DFT results

In experiments on BaSrTi2O6 (alloy, Pm-3m), the smallest direct gap is 3.96 eV (film, optical transmittance). According to HSEsol, BaSrTi2O6 in P4mm has a calculated smallest direct gap of 3.589 eV.